Calculated properties

As measured, IrGe (Pnma) has a volume of 15.37 Å³/atom (diffraction). At the LDA level, IrGe in P63mc shows a volume of 20.0 A^3/atom.

At the PBEsol level, WIrCoCu in F4̄3m (P = 2 GPa) shows a net magnetization of 0.26 μ_B/atom.

According to r²SCAN, La6IrO12 in R-3 (+3% biaxial strain in the (0001) plane) has a computed Eg of 1.12 eV.

According to r²SCAN, AuGaS2 in P42/m (on the lattice of AuAlS2) has a VRH shear modulus G of 7.76 GPa, a VRH-averaged elastic modulus E of 19.85 GPa, a C11 of 21.27 GPa, a C12 of 1.85 GPa and a C13 of 12.36 GPa.

In the lab, WP (Pnma) shows a volume of 14.39 Å³/atom (diffraction). At the PBEsol level, tungsten monophosphide (WP) in P6₃/mmc shows a volume of 14.2 A^3/atom.

According to SOGGA11, CoGaB₂O₆ in R3̄ (ferromagnetic (101̄0) sheets with alternating magnetization) has a computed Eg of 1.33 eV.

According to rVV10, Bi₂Se₂Te in R3m has a bulk elastic modulus of 37 GPa.

According to r²SCAN, TiNbN₂ in R3̄m has a computed Eg of 0.00 eV.

At the r²SCAN level, In₃AlP₃As in P3m1 (under biaxial strain of -2.25% in the (0001) plane) shows a computed Eg of 0.99 eV.

According to optB88-vdW, KVHFBr₂ in Pmmm (in the unit cell of KVHFCl₂) has a mean density of states in a window of roughly ±0.2 eV centred on EF of 0.479 states/eV per atom, a spin polarisation near the Fermi level of 100 % and a maximum atom-resolved spin moment of 1.847 Bohr magnetons.

According to r²SCAN, WNbO₄ in I4₁md (in the unit cell of WVO₄) has a computed Eg of 0.00 eV.

At the PBEsol level, MgZnSn₂P₄O₁₆ in C2/m (under biaxial strain of +3% in the (001) plane) shows a hole effective mass mh* harmonically averaged over directions of 2.056 m0, an E(ε) − E(0) of 15.37 meV per atom and a mean in-plane stress σ∥ (positive = tensile) of 7.150 GPa.

According to r2SCAN-L, MoRhCu4 in F-43m has a volume of 12.6 A^3/atom.

As measured, TiPdGe (P-62m) at ambient pressure has a volume of 15.52 Å³/atom (293 K, diffraction). According to OFR2, TiPdGe in Pnma (at 10 GPa) has a volume of 14.5 A^3/atom.

According to MACE-MPA-0 (machine-learned potential), Na₅CuO₂Te in P4/mmm has a volume of 21.3 A^3/atom.

At the PBEsol level, Co₄Ni in Immm (under biaxial strain of -2% in the (100) plane) (remark: doubtful) shows an E(ε) − E(0) of 12.91 meV per atom.

At the r²SCAN level, Mn₃Pt₇ in C2/m (-3% [010] uniaxial strain, lateral dimensions fixed) shows an avg. NN distance rNN of 2.691 Å, a shortest Pt–X distance (X in the first shell) of 2.671 Å and a longest Pt bond length in the first coordination shell of 2.816 Å.

According to PBEsol+DMFT, Fe₃SnSe₂ in P6₃/mmc (in the unit cell of Fe₃SnTe₂) has a computed Eg of 0.00 eV.

At the HSE06 level, CsRb₂MnO₄ in I4̄2m shows a maximum atom-resolved spin moment of 1.659 Bohr magnetons.

At the HSE06 level, Ti₂RuSi₂ in P4/mbm ([100] axis strained uniaxially by -2.4%) shows a mean density of states in a window of roughly ±0.2 eV centred on EF of 0.303 states/eV per atom.

According to r²SCAN, TaTiSn₂Se₈ in C2/m has a ρ of 5.849 g/cm^3, an avg. NN distance rNN of 2.612 Å, a unit-cell edge length a of 13.14 Å, a length of lattice vector b of 7.755 Å, a cell parameter along the c axis of 7.339 Å and a conventional-cell β of 123.6 °.

According to BEEF-vdW, W₅Ge in Cmmm (in the unit cell of V₅Ge) has a mean density of states in a window of roughly ±0.2 eV centred on EF of 0.624 states/eV per atom.

According to PET-OMat-S+D3(BJ) (machine-learned potential), SbAlBr6 in C2/m has an enthalpy of formation of -1.12 eV/atom.

At the rev-vdW-DF2 level, GaB₂N₂As in Fmm2 shows a computed minimum direct band gap of 1.091 eV.